Simulation summary

Compound; Space group; Case; Functional; Net magnetic moment [μB/atom]; lab value
V2S3Se; P3m1; in the unit cell of Cr2S3Se; vdW-DF2; 0.30; -
Mn2TiS4; Cm; -0.8% equibiaxial strain in (001); PBEsol; 0.34; -
FeO; P63/mmc; uud state; PBEsol+SOC; 0.63; -
Mn2FeAl3; P4/mmm; -1% biaxial strain in the (001) plane; r2SCAN; 0.03; -
W2Co3Cu; R-3m; -; LDA; 0.30; -
RbErS2; R-3m; under 6 GPa; PBEsol+SOC; 0.72; -
Nd2InGa; P4/mmm; -; PBEsol+SOC; 1.83; -
ErB2C; Pmma; -; PBEsol+U; 0.73; -
CoPd2; C2/m; spins alternating (010) planes; PBEsol+SOC; 0.00; -
SrMnNiGe2; F222; I-4m2 order; PBEsol; 0.55; -
CoPt3; Pm-3m; uudd state; r2SCAN; 0.00; Co0.25Pt0.75 (Pm-3m): saturation moment per atom = 0.7 μB
Y2CoWO6; R-3; spin-polarized, FM; r2SCAN+rVV10; 0.30; -
MnNiP; P4/nmm; -; WC; 0.67; -
Rb2CoF6; Fm-3m; in the unit cell of Cs2CoF6; HSE06; 0.11; -
CrPt3; I4/mmm; uudd state; PBEsol+SOC; 0.00; CrPt3 (Pm-3m): net moment = 0.63 μB/atom (from the magnetisation, on an annealed alloy)
MnN; I4/mmm; -1% equibiaxial strain in (001); PBEsol; 0.00; -